Q: What does rev-vdW-DF2 give for hexagonal Mo1 Te4 W1 (space group P-6m2, #187) (remark: doubtful)?
A: The hole effective mass (harmonic mean over directions) is 1.286 mₑ.

Task: estimate the DFT (PBE) result for O3-potassium chromium disulfide (on the lattice of KTiS2).
Answer: magnetic moment per atom 0.75 μ_B/atom

Q: What does DFT (PBE) give for tetragonal Cr1 F7 K3 (space group P4/mbm, #127) (no spin)?
A: The energy relative to the FM-initialized state is 1059 meV per Cr atom.

Q: What does DFT (PBEsol) give for rhombohedral Ge1 O6 Sn1 Zn2 (space group R3, #146) (+0.8% biaxial strain in the (10-10) plane)?
A: The strain energy is 1.177 meV per atom and the average in-plane stress (tensile positive) is 2.541 GPa.

Q: What does PET-OMat-S (machine-learned potential) give for hexagonal cobalt monosilicide (space group P6_3/mmc, #194)?
A: The V/N is 12.5 Å³ per atom.

Task: estimate the GW (G0W0@LDA) result for trigonal Ga1 N3 Sc1 Y1 (space group P3m1, #156) (on the lattice of YScInN3).
Answer: calculated minimum vertical band gap 2.494 eV

Task: estimate the optB88-vdW result for MoSeTe (space group P-6m2) (+3.6% shear strain between [11-20] and [1-100]).
Answer: calculated minimum vertical band gap 0.353 eV

Task: estimate the SevenNet-l3i5 (machine-learned potential) result for orthorhombic Hf1 Si4 Ta2 Zr1 (space group Pmm2, #25) (+1% biaxial strain in the (001) plane) (remark: doubtful: it relaxed to a cell whose proportions differ from the given one's by over 8%).
Answer: strain energy 1.753 meV per atom and average in-plane stress (tensile positive) 1.577 GPa

Q: What does DFT (PBEsol) give for tetragonal Mn2 Si2 Sm1 (space group I4/mmm, #139) (-3% biaxial strain in the (001) plane)?
A: The V/N is 15.1 Å³ per atom.

Task: estimate the MACE-MPA-0 (machine-learned potential) result for LaAlO3 (space group Cm).
Answer: V/N 14.7 Å³ per atom
In experiments on LaAlO3 (Pm-3m), the volume is 11.08 Å³/atom (diffraction).

Q: What does PET-MAD-S 1.6 (machine-learned potential) give for monoclinic Mo1 W4 (space group C2/m, #12)?
A: The E_f is 0.00 eV per atom.

Task: estimate the MACE-MPA-0 (machine-learned potential) result for tetragonal Co1 Ni1 Pd1 (space group I4mm, #107).
Answer: V/N 12.6 Å³ per atom

Task: estimate the DFT (r2SCAN) result for cubic BaTiO3 (space group Pm-3m) (at 4 GPa).
Answer: V/N 12.5 Å³ per atom
As measured, BaTiO3 (Pm-3m) at ambient pressure has a volume of 12.89 Å³/atom (diffraction).

Q: What does DFT (r2SCAN) give for Ir3PdGeSi3 (space group Pm)?
A: The calculated bandgap energy is 0.00 eV.

Task: estimate the SCAN result for hexagonal Cu1 La1 Ni4 (space group P-6m2, #187).
Answer: electronic DOS in a window of about ±0.2 eV centered on the Fermi energy 0.719 states/eV per atom, spin polarization near E_F -53.34 % and largest single-site spin moment (m_max) 0.301 μ_B

Task: estimate the PET-OMat-S (machine-learned potential) result for trigonal Ba1 In4 P4 Sr1 (space group P-3m1, #164).
Answer: bulk modulus 48 GPa

Task: estimate the PBE+D3(BJ) result for trigonal Br6 Ru1 Sb1 (space group P-31m, #162).
Answer: V/N 30.8 Å³ per atom

Task: estimate the PBE0@PBE result for tetragonal hafnia (space group P4_2/nmc, #137).
Answer: calculated bandgap energy 7.20 eV
Experiment gives HfO2 (monoclinic, P21/c) a band gap of 5.7 eV.

Q: What does revPBE give for hematite (iron(III) oxide) (remark: doubtful: the run may have ended in a false, metastable or unconverged electronic or spin state)?
A: The largest single-site spin moment (m_max) is 3.596 μ_B.
Experimentally, Fe2O3 (R-3c) has an ordered moment of 5 μB (α, corundum, for Fe).

Task: estimate the DFT (PBEsol) result for vacancy-ordered double perovskite cesium hexachlorotungstate(IV).
Answer: Poisson's ratio from the Hill-averaged bulk and shear moduli 0.279, longitudinal sound velocity v_l (polycrystalline) 2.197 km/s, transverse sound velocity v_t of the polycrystalline aggregate 1.216 km/s and Debye temperature from elastic constants 131.3 K

Q: What does TPSS give for Ni2Cu (space group I4/mmm)?
A: The magnetic moment per atom is 0.32 μ_B/atom.

Task: estimate the EAM (force field) result for hexagonal Co3 Cu5 (space group P-6m2, #187) (remark: without LO-TO splitting).
Answer: highest Γ-point phonon frequency 290 cm⁻¹

Task: estimate the PET-OMat-S (machine-learned potential) result for tetragonal Ag2 K2 Se1 Te1 (space group P4mm, #99) (+2% biaxial strain in the (001) plane).
Answer: frequency of the lowest Γ-point optical mode (negative values denote imaginary frequencies) 14.42 cm⁻¹

Q: What does DFT (PBE) give for orthorhombic C2 Ti1 V1 (space group Imma, #74)?
A: The calculated density is 5.320 g/cm3, the average distance from each atom to its closest neighbor is 2.112 Å, the unit-cell parameter a is 6.004 Å, the lattice constant b is 8.501 Å and the c-axis lattice parameter is 6.009 Å.

Q: What does DFT (PBEsol) give for Sc3BSn (space group Pm-3m)?
A: The V/N is 19.5 Å³ per atom.
When Sc3BSn (Pm-3m) is measured, the volume is 19.10 Å³/atom (diffraction).

Q: What does DFT (PBE) give for Cu2Al5 (space group P63/mmc)?
A: The electronic DOS in a window of about ±0.4 eV centered on the Fermi energy is 0.355 states/eV per atom.

Task: estimate the PET-MAD-S 1.6 (machine-learned potential) result for orthorhombic Mo1 Si2 Ti1 (space group Pmc2_1, #26).
Answer: G_Hill 100.9 GPa and modulus of elasticity (Hill average) 255.4 GPa

Q: What does DFT (PBEsol) give for tetragonal copper dialuminide (space group I4/mmm, #139)?
A: The calculated density is 4.556 g/cm3, the average distance from each atom to its closest neighbor is 2.607 Å, the unit-cell parameter a is 2.762 Å, the c-axis lattice parameter is 11.23 Å and the average of the 14 shortest interatomic distances from the Cu site is 2.834 Å.
When it is measured, a = 4.04, c = 5.8 Å (θ'). When CuAl2 (θ, I4/mcm) is measured, the density is 4.36 g/cm³.

Q: What does r2SCAN+rVV10 give for cubic H6 O4 Pb1 Zr3 (space group Fm-3m, #225) (at 12 GPa)?
A: The calculated bandgap energy is 1.66 eV.

Q: What does PET-MAD-S 1.6 (machine-learned potential) give for ferroelectric lithium niobate (space group R3c, #161) (+1.5% biaxial strain in the (0001) plane)?
A: The frequency of the lowest Γ-point optical mode (negative values denote imaginary frequencies) is 146.6 cm⁻¹.

Q: What does DFT (r2SCAN) give for Li3AuMn2O4 (space group Fddd)?
A: The magnetic moment per atom is 0.00 μ_B/atom.

Task: estimate the DFT (PBE) result for monoclinic Bi7 Cd1 Li2 Ni11 (space group Pm, #6).
Answer: unit-cell parameter a 9.849 Å, lattice constant b 4.087 Å, c-axis lattice parameter 10.24 Å and interaxial angle β in the conventional cell 116.0 degrees